{"formula": "tetragonal BeS5Zn4", "sg": "I-4m2", "xc": "the study of doping limits (r²SCAN, against HSE06's band edges)", "n-type doping limit below the conduction-band bottom [eV]": 0.77, "p-type doping limit above the valence-band top [eV]": -0.21}
{"formula": "triclinic MoNa3O4", "sg": "P-1", "xc": "r²SCAN+U", "density [g/cm³]": 3.95}
{"formula": "monoclinic As2MgO8Sn", "sg": "C2/m", "xc": "HSE", "calculated least direct gap [eV]": 3.82, "calculated band gap with spin-orbit coupling [eV]": 3.80, "density [g/cm³]": 4.68, "energy above competing phases [meV/atom]": 22}
{"formula": "orthorhombic BeNa2O4Si", "sg": "Pca2_1", "xc": "r²SCAN", "bulk modulus [GPa]": 97}
{"formula": "YScO3", "sg": "Pnma", "xc": "r²SCAN", "density [g/cm³]": 4.93, "energy above competing phases [meV/atom]": 15, "cohesive energy [eV/atom]": 7.17, "expt.": "density = 4.931 g/cm³ (perovskite, from unit-cell volume)"}
{"formula": "HfCuGe2", "sg": "P4/nmm", "case": "(102) surface", "xc": "r²SCAN", "work function [eV]": 4.50}
{"formula": "tetragonal BeO2Zn (110) surface", "sg": "I-42d", "xc": "r²SCAN", "surface energy [J/m²]": 1.32}
{"formula": "trigonal As2Se", "sg": "P-3m1", "xc": "r²SCAN+D4", "bulk modulus [GPa]": 38}
{"formula": "tetragonal Hg3Te4Zn", "sg": "I-42m", "xc": "HSE", "calculated least direct gap [eV]": 0.47}
{"formula": "NaBiTe2", "sg": "R-3m", "xc": "HSE", "calculated least direct gap [eV]": 1.85, "calculated band gap with spin-orbit coupling [eV]": 0.76}
{"formula": "orthorhombic CFNSSn", "sg": "Pnma", "xc": "evGW0", "calculated band gap [eV]": 4.86}
{"formula": "Ag3Cu3P2S8", "sg": "P1", "xc": "an optimally tuned hybrid (PBE-based)", "tuned share of exact exchange at short range [%]": 27.5, "spread of the Wannier function that it's tuned on [Å²]": 3.50}
{"formula": "triclinic Al3GaO6", "sg": "P-1", "case": "Ga self-interstitial", "xc": "r²SCAN, against HSE06's band edges", "defect's donor level, below the conduction-band bottom [eV]": 1.17, "defect's acceptor level, above the valence-band top [eV]": 5.24, "defect's deepest level, from the nearer band edge [eV]": 2.26}
{"formula": "cubic IrSbSc", "sg": "F-43m", "xc": "r²SCAN+rVV10", "formation energy [eV per atom]": -0.95}
{"formula": "trigonal Al2Si2Y", "sg": "P-3m1", "xc": "r²SCAN", "volume [Å³ per atom]": 20.0, "expt.": "volume = 20.06 Å³/atom (diffraction)"}
{"formula": "MgTa2Ru3", "sg": "P4/mmm", "xc": "r²SCAN", "bulk modulus [GPa]": 192}
{"formula": "orthorhombic CrGe2Zr", "sg": "Pbam", "xc": "r²SCAN", "shear modulus [GPa]": 87, "Young's modulus [GPa]": 207}
{"formula": "tetragonal As2Ni4Ti (211) surface", "sg": "P4_2/mnm", "xc": "RPBE", "adsorption energy of whole N2 in RPBE [eV]": -0.44}
{"formula": "triclinic Hf3O8Zr (11-2) surface", "sg": "P-1", "xc": "band alignment (HSE06, as a correction to r²SCAN)", "barrier for electrons from InP by HSE06 [eV]": 1.84, "barrier for holes from InP by HSE06 [eV]": 2.31, "limiting barrier from InP by HSE06 at the most stable face [eV]": 1.84}
{"formula": "Sr23Hf4GeO32", "sg": "Cmmm", "case": "no spin", "xc": "r²SCAN", "volume [Å³ per atom]": 17.2}
{"formula": "CaMg15Nb32O96", "sg": "C2", "xc": "r²SCAN", "volume [Å³ per atom]": 11.4}
{"formula": "Ba3Fe3Ge2TaO14", "sg": "P321", "xc": "HSE", "remark": "the magnetic order is undecided", "net magnetic moment [μB per atom]": 0.22}
{"formula": "LaNb2Ge2", "sg": "I4/mmm", "case": "(116) surface", "xc": "r²SCAN", "surface energy [J/m²]": 1.64}
{"formula": "AgCuCdSiTe4", "sg": "I-4", "xc": "r²SCAN+rVV10", "volume [Å³ per atom]": 29.2}
{"formula": "rhombohedral CaHf5O15Ra4 (01-15) surface", "sg": "R-3m", "xc": "r²SCAN", "surface energy [J/m²]": 1.11}
{"formula": "monoclinic AsSb2Te2", "sg": "C2/m", "xc": "r²SCAN+D4", "exfoliation energy [meV/Å²]": 26.2}
{"formula": "gamma-Ca2O4Si (100) surface", "sg": "Pnma", "xc": "r²SCAN", "surface energy [J/m²]": 1.08}
{"formula": "rhombohedral ErRbS2", "sg": "R-3m", "xc": "r²SCAN+rVV10", "formation energy [eV per atom]": -2.18}
{"formula": "orthorhombic Ga2NTa4 (111) surface", "sg": "Pbam", "xc": "r²SCAN", "surface energy [J/m²]": 2.33}
{"formula": "cubic Ir2Tm (311) surface", "sg": "Fd-3m", "xc": "r²SCAN", "work function [eV]": 4.13}
{"formula": "NaCaBN2", "sg": "I-4m2", "xc": "HSE", "calculated least direct gap [eV]": 3.27}
{"formula": "triclinic Na4O4Si", "sg": "P-1", "xc": "r²SCAN+rVV10", "formation energy [eV per atom]": -2.31, "expt.": "formation enthalpy = -503.5 kcal/mol, or -2.426 eV/atom (298 K)"}